Simulation summary

| Crystal | Symmetry | Theory | Formation energy [eV/atom] | expt. |
|---|---|---|---|---|
| IrAs3 | Im-3 | SCAN | -0.5 | - |
| EuPO4 | P21/c | r2SCAN | -3.0 | formation enthalpy -1870 kJ/mol, or -3.231 eV/atom (powder, 298 K, oxide melt solution calorimetry) |